First-principles data

Compound  Symmetry  Case  expt.  Theory  Remark  Result
L12 ScAl3  -  -  -  r²SCAN  -  density of states within about 0.2 eV of the Fermi level 0.288 states/eV per atom; mean Fermi velocity 8.158 10⁵ m/s
NbCo2  Fd-3m  -  -  LDA  -  density of states within about 0.2 eV of the Fermi level 1.521 states/eV per atom
Al1 Mo1  Cmmm, #65  +3% uniaxial strain along [100]  -  LDA  -  density of states within about 0.2 eV of the Fermi level 0.634 states/eV per atom
zinc-blende CuO  -  -  -  revPBE  -  density of states within about 0.2 eV of the Fermi level 1.152 states/eV per atom; mean Fermi velocity 2.810 10⁵ m/s
Hf1 Nb1 O4  P-4m2, #115  +3.6% uniaxial strain along [001], other dimensions held  -  PBEsol  -  density of states within about 0.2 eV of the Fermi level 0.650 states/eV per atom; energy relative to the unstrained cell 11.40 meV/atom; uniaxial stress, positive in tension 9.468 GPa
Co1 Mn1  P-6m2, #187  -3% uniaxial strain along [0001]  -  LDA (VWN)  -  density of states within about 0.2 eV of the Fermi level 1.241 states/eV per atom; mean Fermi velocity 3.242 10⁵ m/s
As1 Ga3 N2  P3m1, #156  -1% biaxial strain in the (0001) plane  -  WC  -  density of states within about 0.2 eV of the Fermi level 0.129 states/eV per atom
C1 N3 Ta4  P-3m1, #164  -  -  PBEsol  -  density of states within about 0.2 eV of the Fermi level 0.307 states/eV per atom
Ir2 Ni1 Pt1 Si4  Pm, #6  -  -  PBE  -  density of states within about 0.2 eV of the Fermi level 0.204 states/eV per atom
As2 Ge1 Zn1  R3m, #160  +1.8% shear strain between [1-100] and [0001]  -  rSCAN  doubtful: the k-mesh, or the interpolation on it, may be too coarse  density of states within about 0.2 eV of the Fermi level 0.127 states/eV per atom
Cd4 O1 Sb2  I4/mmm, #139  -  -  LAK  -  density of states within about 0.2 eV of the Fermi level 0.162 states/eV per atom
β-Co  -  -  Co (cubic close-packed (fcc), nanocrystalline, Fm-3m): ordered moment = 1.8 μB (film, 21.6 nm, for Co, 300 K, SQUID magnetometry)  r²SCAN  -  density of states within about 0.2 eV of the Fermi level 0.647 states/eV per atom; mean Fermi velocity 5.390 10⁵ m/s; spin polarisation near the Fermi level -60.78 %; largest spin moment on one atom 1.880 μB
Co1 Ta1 W2  F-43m, #216  -  -  PBEsol  not the ground state  density of states within about 0.2 eV of the Fermi level 0.800 states/eV per atom; mean Fermi velocity 2.822 10⁵ m/s; spin polarisation near the Fermi level 4.34 %; largest spin moment on one atom 1.215 μB
A15 Mo3Ga  Pm-3n, #223  +2.25% biaxial strain in the (001) plane  -  LAK  -  density of states within about 0.2 eV of the Fermi level 0.448 states/eV per atom
ZrTi2NiSi4  Pm  +1.5% shear strain between [100] and [010]  -  r²SCAN  -  density of states within about 0.2 eV of the Fermi level 0.515 states/eV per atom
Ba2 O6 Sb1 Ta1  P4/mmm, #123  -  -  AM05  -  density of states within about 0.2 eV of the Fermi level 0.108 states/eV per atom
C2 In1 Sc6 Sn1  Fm-3m, #225  +1% uniaxial strain along [110]  -  PBE  -  density of states within about 0.2 eV of the Fermi level 0.360 states/eV per atom; energy relative to the unstrained cell 1.022 meV/atom; uniaxial stress, positive in tension 1.875 GPa
γ-TiCu  -  at 8 GPa  TiCu (B11, P4/nmm) at ambient pressure: melting point = 985 °C (congruent)  PBEsol  -  density of states within about 0.2 eV of the Fermi level 0.569 states/eV per atom; mean Fermi velocity 4.019 10⁵ m/s; melting point 1341 K
Ge1 Na2 Ni1 O4  P-3m1, #164  -  -  PBE  -  density of states within about 0.2 eV of the Fermi level 0.506 states/eV per atom; spin polarisation near the Fermi level 28.93 %; largest spin moment on one atom 0.669 μB
Fe2 Sc1 Ta1  Fm-3m, #225  -  -  PW91  doubtful  density of states within about 0.2 eV of the Fermi level 0.268 states/eV per atom; mean Fermi velocity 2.514 10⁵ m/s
As2 Mn2 Sr1  P-3m1, #164  -  ordered moment = 3.6 μB (trigonal CaAl2Si2-type, for Mn, neutron diffraction)  PBEsol  -  density of states within about 0.2 eV of the Fermi level 0.381 states/eV per atom; largest spin moment on one atom 3.443 μB
Pt1 Si1  Pm-3m, #221  -  -  PBE  -  density of states within about 0.2 eV of the Fermi level 0.354 states/eV per atom; mean Fermi velocity 9.174 10⁵ m/s; energy relative to the Pnma structure 455.4 meV/atom
C3 Si2 Ta1  Imm2, #44  -  -  rSCAN  -  density of states within about 0.2 eV of the Fermi level 0.347 states/eV per atom
Ca1 Hf1 Pt2  Amm2, #38  -  -  PBE  -  density of states within about 0.2 eV of the Fermi level 0.503 states/eV per atom; mean Fermi velocity 4.581 10⁵ m/s
Cu2 In2 Sb1 Sn1  P-4m2, #115  +4.5% biaxial strain in the (001) plane, other dimensions held  -  PBEsol  -  density of states within about 0.2 eV of the Fermi level 0.377 states/eV per atom; energy relative to the unstrained cell 39.39 meV/atom; mean in-plane stress, positive in tension 6.141 GPa
C1 Ge2 Si2 Sn1  Imm2, #44  +2% biaxial strain in the (001) plane, other dimensions held  -  PBEsol  doubtful: the k-mesh, or the interpolation on it, may be too coarse  density of states within about 0.2 eV of the Fermi level 0.222 states/eV per atom
Cu1 O4 Zn3  Pm, #6  -  -  r²SCAN  -  density of states within about 0.2 eV of the Fermi level 0.540 states/eV per atom
Mo1 Nb4 W3  Pm, #6  -1.5% biaxial strain in the (001) plane  -  optB88-vdW  -  density of states within about 0.2 eV of the Fermi level 0.591 states/eV per atom
O1 V2  C222, #21  -  -  r²SCAN  -  density of states within about 0.2 eV of the Fermi level 0.792 states/eV per atom; mean Fermi velocity 1.968 10⁵ m/s
Pb2 Sn1 Sr1  P4/mmm, #123  -  -  r2SCAN+D3(BJ)  doubtful  density of states within about 0.2 eV of the Fermi level 0.391 states/eV per atom; mean Fermi velocity 4.931 10⁵ m/s
rhombohedral Cr2Se3  R-3  +2.4% biaxial strain in the (0001) plane  -  WC  doubtful  density of states within about 0.2 eV of the Fermi level 0.185 states/eV per atom; spin polarisation near the Fermi level 94.22 %
Co1 Ge4 Pt3  Pm, #6  +0.75% biaxial strain in the (001) plane  -  r²SCAN  doubtful: the average over energy may be far from the value at the Fermi level itself, and can even change the other way  density of states within about 0.2 eV of the Fermi level 0.323 states/eV per atom